DFT results

[PBEsol] RaSrF2 (R-3m): bulk modulus = 35 GPa
[PBEsol] In3BSb4 (I-42m): bulk modulus = 52 GPa
[PBEsol] IrCu3 intermetallic (P-6m2, #187): bulk modulus = 213 GPa
[SevenNet-l3i5 (machine-learned potential)] scandium oxysulfide (C2/c, #15): bulk modulus = 120 GPa
[PBEsol] gold indium sulfide AuInS2 (R-3m, #166): bulk modulus = 67 GPa
[PBEsol] CsGeSb (P3m1): bulk modulus = 28 GPa
[MACE-MPA-0 (machine-learned potential)] Ta2Ti3Ni intermetallic (R-3m, #166): bulk modulus = 136 GPa
[PBEsol] geikielite (MgTiO3) (R-3): bulk modulus = 175 GPa; vs expt.: bulk modulus = 161 GPa (single crystal, high-pressure single-crystal X-ray diffraction)
[LDA+U] SrLi2O2 (I41/amd): bulk modulus = 79 GPa
[PET-OMat-S (machine-learned potential)] Ti2ZnAl3 intermetallic (R-3m, #166): bulk modulus = 110 GPa
[Stillinger-Weber (force field)] Hg2Zn3S2Te3 (R3m, #160): bulk modulus = 66 GPa
[MACE-MPA-0 (machine-learned potential)] titanium tungsten phosphide TiWP (Pmmn, #59): bulk modulus = 256 GPa
[PBEsol] InAlBSb3 (Cm, #8): bulk modulus = 60 GPa
[PET-OMAD-S (machine-learned potential)] K3Na3Sb2AsH3 (R3, #146): bulk modulus = 15 GPa
[PBEsol] RbMg4P2Bi (P4/mmm, #123): bulk modulus = 26 GPa
[PBEsol] MoRu intermetallic (Pmmn, #59): bulk modulus = 296 GPa